Calculated properties

rhombohedral NiO (nickel(II) oxide) in R-3m (uniaxial [11-20] strain of -2.25%) was studied in r²SCAN+SOC, where its maximum local spin moment equals 1.542 μB and its maximum on-site orbital magnetic moment (absolute value) equals 0.078 μB. Experimentally, unstrained NiO (rhombohedral, R-3m) has an ordered moment of 2 μB (for Ni, neutron diffraction).
Within LDA, orthorhombic Ti2LiAl3 in Cmmm (cell parameters taken from Ti2ZnAl3) is found to have a computed band-gap energy of 0.00 eV.
Within r²SCAN, orthorhombic AuGa in Pnma (remark: without LO-TO splitting) is found to have a top zone-centre optical mode of 201 cm^-1.
Within PET-MAD-S 1.6 (machine-learned potential), tetragonal Be2CdZn2Te5 in I-4m2 (remark: without LO-TO splitting) is found to have a top zone-centre optical mode of 462 cm^-1.
Within PET-MAD-S 1.6 (machine-learned potential), tetragonal ordered ZrIn0.5Al0.5 in P4/mmm (-1% isotropic strain within the (100) plane) (remark: without LO-TO splitting) is found to have a top zone-centre optical mode of 312 cm^-1.
Within r²SCAN+SOC, orthorhombic SrCdZn2In in Imm2 is found to have an electronic density of states near the Fermi level (within about 0.2 eV) of 0.436 states/eV per atom.
Within r²SCAN, orthorhombic BeZnSeTe in Pmm2 (uniaxial [001] strain of +3.6%) is found to have a computed smallest direct gap of 1.870 eV.
tetragonal NaMgTlF4 in I4mm was studied in RPA@r²SCAN, where its ΔEf equals -2.96 eV/atom.
tetragonal TiNbGe in I4/mmm was studied in MS2, where its electronic density of states near the Fermi level (within about 0.2 eV) equals 0.552 states/eV per atom and its energy relative to the P-62m phase equals 61.61 meV atom⁻¹.
cubic Rh3Ru in Pm-3m was studied in optB86b-vdW, where its lowest zone-center optical phonon frequency (negative if imaginary) equals 174.3 cm^-1.
tetragonal GaAl2PAs2 in I-4m2 (+3.6% biaxial strain parallel to (001), zero out-of-plane strain) was studied in r²SCAN, where its elastic strain energy equals 29.92 meV atom⁻¹ and its avg. in-plane stress (+ = tension) equals 5.657 GPa.
Within r²SCAN, hexagonal Ti2CSb in P63/mmc is found to have a ΔEf of -0.81 eV/atom.
Within HISS, In4Al2AsSb5 in P3m1 (-1% biaxial strain in the (0001) plane) is found to have a computed band-gap energy of 0.60 eV.
orthorhombic Ta2NbC3 in Immm was studied in PBEsol+DMFT, where its largest screened d-shell local moment in the paramagnetic phase equals 0.100 μB, its largest instantaneous d-electron local moment equals 1.655 μB and its ratio of the quasiparticle effective mass to the band mass equals 1.027.
monoclinic ordered AuGaSe0.5S1.5 in Cm was studied in GGA-PBEsol (remark: without LO-TO splitting), where its top zone-centre optical mode equals 367 cm^-1.
triclinic AlSb3Nb4O16 in P1 was studied in GGA-PBEsol (remark: doubtful: the cell isn't fully relaxed), where its transverse acoustic velocity vT in polycrystalline form equals 2.531 km s⁻¹ and its ΘD (elastic) equals 350.8 K.
hexagonal Al5C3N in P63mc (-1.5% isotropic strain within the (10-10) plane) was studied in HSE06, where its computed band-gap energy equals 1.41 eV. As measured, unstrained Al5C3N (alloy, P63/mmc) has a band gap of 2.2 eV.
Within r²SCAN, trigonal HfV4Se10 in P-3m1 is found to have an electronic density of states near the Fermi level (within about 0.4 eV) of 0.541 states/eV per atom, a spin polarization P close to the Fermi level of 78.05 % and a maximum local spin moment of 1.379 μB.
trigonal CaZn5P4 in P-3m1 was studied in PET-OMat-S (machine-learned potential), where its lowest zone-center optical phonon frequency (negative if imaginary) equals -28.95 cm^-1.
Within r²SCAN, V6B3C in Amm2 (remark: without LO-TO splitting) is found to have a top zone-centre optical mode of 772 cm^-1.
Within HISS, orthorhombic AgGaSTe in I212121 is found to have a volume of 25.7 Å^3/atom.
monoclinic Zr6ScGa2N3 in C2/m was studied in r²SCAN, where its ρ_calc equals 6.402 g/cm³, its mean nearest-neighbour (NN) spacing equals 2.430 Å, its a equals 5.613 Å, its b-axis length equals 9.683 Å, its c equals 7.594 Å and its conventional unit-cell parameter β equals 103.5 deg.
orthorhombic Nb3MoCN2 in Imm2 was studied in HSE06, where its volume equals 11.6 Å^3/atom.
Within GGA-PBEsol, PbSnO3 in R-3 is found to have an εs of 11.2. Measurements on PbSnO3 (phase not stated) find a static permittivity of 12 (ceramic, 293 K, at 1 MHz, high dielectric loss).
Within HSE06, tetragonal Pb2Si in I-4m2 is found to have an electronic density of states near the Fermi level (within about 0.2 eV) of 0.182 states/eV per atom.
Within MACE-MPA-0+D3(BJ) (machine-learned potential), rhombohedral Ba3Y4O9 in R-3 is found to have a bulk elastic modulus of 106 GPa.
Within HSE06, cubic TaOs2In in Fm-3m is found to have a ΔEf of -0.24 eV/atom.
Within LDA, Mg5OTe4 in I-4m2 is found to have a computed band-gap energy of 1.99 eV.
Within SOGGA, orthorhombic Ti3Zn2In in Cmmm is found to have a volume of 15.9 Å^3/atom.
CrGa2S4 in P-3m1 (+0.75% biaxial strain in the (0001) plane) was studied in LDA, where its net magnetization equals 0.47 μ_B/atom.
Within r²SCAN, defect stannite zinc gallium selenide is found to have a volume of 24.0 Å^3/atom.
Within HSE06, rhombohedral CuTaO3 in R-3 is found to have a computed smallest direct gap of 3.164 eV. As measured, CuTaO3 (R-3c) has a band gap of 2.23 eV (powder, diffuse reflectance).